We ran optB88-vdW on germanium disulfide (Pa-3) (remark: without LO-TO splitting) and found that its top zone-centre optical mode is 247 cm-1.

As measured, Y (P63/mmc) at ambient pressure has a volume of 33.79 Å³/atom (diffraction). When hcp yttrium (at 2 GPa) is calculated with DFT-PBE, the volume per atom is 31.4 Å^3/atom.

We ran DFT-PBE on TiVO4 (I-4m2) (under uniaxial strain of +3.6% in the [001] direction, other dimensions fixed) and found that its mean distance to the closest neighbouring atom is 1.940 Å, its shortest center-to-vertex distance in the O coordination polyhedron is 1.932 Å and its distance from oxygen to the furthest atom in its first coordination sphere is 2.047 Å.

We ran DFT-r2SCAN on InLiO (P-42m) and found that its density of states within about 0.4 eV of the Fermi energy is 0.240 states/eV per atom.

When Al2Ga2P2AsSb (Cm) (-1% biaxial strain parallel to (100)) is calculated with DFT-PBEsol, the reciprocal of the direction-averaged inverse hole effective mass is 0.194 m0, the E_strained − E_unstrained is 2.397 meV per atom and the average in-plane stress (tensile positive) is -1.627 GPa.

We ran DFT-r2SCAN on Ba2ZrPbO6 (P4/mmm) (in the Ba2TiPbO6 lattice) and found that its mean distance to the closest neighbouring atom is 2.233 Å and its average distance from the Zr site to its 6 nearest neighbors is 2.061 Å.

When Ga2PAs (P3m1) is calculated with DFT-PBE, the reciprocal of the direction-averaged inverse hole effective mass is 0.123 m0.

We ran SevenNet-l3i5 (machine-learned potential) on trichromium silicide (Fm-3m) and found that its bulk elastic modulus is 220 GPa.

When 6H-silicon carbide (P6_3mc) is calculated with PBE+D3(BJ), the relative total energy (P63/mmc phase taken as zero) is -615.8 meV per atom.

When SrCaNi5Zn5 (Cmm2) (uniaxial strain ∥ [100]: +1.5%) is calculated with DFT-PBE, the distance from zinc to the furthest atom in its first coordination sphere is 2.700 Å and the average lateral strain is -0.381 %.

We ran SevenNet-0 (machine-learned potential) on Cd6PAs3 (R-3m) and found that its volume per atom is 26.5 Å^3/atom.

We ran DFT (LDA) on Mg2AsBr (R-3m) (at 10 GPa) and found that its density of states within about 0.2 eV of the Fermi energy is 0.254 states/eV per atom and its ⟨v_F⟩ is 4.227 10⁵ m/s.

When Ti3Sn (Cmcm) (uniaxial strain ∥ [010]: +1%) is calculated with DFT (LDA), the density of states within about 0.2 eV of the Fermi energy is 0.914 states/eV per atom, the E_strained − E_unstrained is 0.742 meV per atom and the applied uniaxial stress (σ > 0 for tension) is 1.458 GPa.

We ran PBE+D3 on In2Ga4As5Sb (P3m1) (uniaxial strain ∥ [11-20]: +2%) and found that its volume per atom is 26.4 Å^3/atom.

When zirconium titanate (I-4m2) (biaxially strained by -3% in the (001) plane, cell otherwise fixed) is calculated with DFT-PBEsol, the E_strained − E_unstrained is 36.52 meV per atom and the average in-plane stress (tensile positive) is -16.27 GPa.

We ran DFT-PBEsol on CdHgSeTe (R3m) (uniaxial strain ∥ [0001]: +0.5%) and found that its average lateral strain is -0.152 %.

When NbNiSi4 (F222) (at 4 GPa) is calculated with DFT-PBE, the volume per atom is 13.5 Å^3/atom.

Experimentally, AsCu3 (phase not stated) has a formation enthalpy of -2.8 kcal/mol (298 K). When AsCu3 (Pm-3m) is calculated with DFT-PBE, the E_form is 0.04 eV/atom.

When Hg5MnSe2Te4 (Cm) is calculated with MACE-MPA-0 (machine-learned potential), the lowest Γ-point phonon frequency excluding acoustic modes (imaginary reported as negative) is 23.24 cm-1.

We ran DFT-PBEsol on LuYO3 (P3m1) and found that its C44 is 91.65 GPa, its Poisson's ratio (Hill) is 0.358, its longitudinal sound velocity v_l (polycrystalline) is 5.271 km/s, its transverse wave speed c_T in a polycrystalline solid is 2.482 km/s and its θ_D from the mean sound velocity is 356.3 K.

When SrZrPd4Ga4 (P4mm) (-4.5% biaxial strain parallel to (001)) is calculated with DFT-PBE, the ε_⊥ (normal to the (001) plane) is 6.674 %.

When In2GaBAs4 (I-4) is calculated with HSE06@PBE, the theoretical direct gap E_g,dir is 1.138 eV.

When CoNiSi4 (R-3m) (uniaxial strain ∥ [11-20]: +0.75%) is calculated with DFT-PBE, the unit-cell edge length a is 3.803 Å, the lattice parameter c is 18.65 Å, the crystallographic density D_x is 4.879 g/cm³, the mean distance to the closest neighbouring atom is 2.311 Å, the shortest center-to-vertex distance in the Ni coordination polyhedron is 2.343 Å and the distance from nickel to the furthest atom in its first coordination sphere is 2.369 Å.

When a 2D sheet of bismuth telluride (both in-plane lattice constants changed by +1.5%) is calculated with DFT (LDA), the electron affinity (EA) is 4.84 eV.

We ran DFT-r2SCAN on HfTa2Nb3C6 (Cm) (+3% biaxial strain in the (100) plane, other dimensions held) and found that its density of states within about 0.4 eV of the Fermi energy is 0.320 states/eV per atom.

When Al2AsSb (P3m1) is calculated with DFT-PBE (remark: without LO-TO splitting), the top zone-centre optical mode is 345 cm-1.

When VIr3 (Pm-3m) is measured, the volume is 13.83 Å³/atom (diffraction). When VIr3 (Pm-3m) is calculated with MS2, the volume per atom is 13.6 Å^3/atom.

When FeMn2Pb2O8 (P2_1/m) is calculated with PBE+U, the theoretical gap between occupied and unoccupied bands at the sampled k-points (may overestimate the band gap, reported as 0 below 0.1 eV) is 0.96 eV.

When TmMn2C2 (Fddd) is calculated with DFT-PBE, the volume per atom is 11.3 Å^3/atom.

As measured, unstrained B (phase not stated) has a band gap of 1.55 eV (298 K). We ran DFT-HSE06 on alpha-rhombohedral boron (-0.8% biaxial strain parallel to (10-10)) and found that its theoretical band-gap energy is 1.96 eV.

When TaNb3C2N2 (Cm) (+2% uniaxial strain along [010], other dimensions held) is calculated with DFT (LDA), the mean distance to the closest neighbouring atom is 2.098 Å, the shortest center-to-vertex distance in the C coordination polyhedron is 2.118 Å and the distance from carbon to the furthest atom in its first coordination sphere is 2.159 Å.

We ran DFT-PBE on Hf3NbO8 (I-42m) and found that its lowest Γ-point phonon frequency excluding acoustic modes (imaginary reported as negative) is -58.32 cm-1.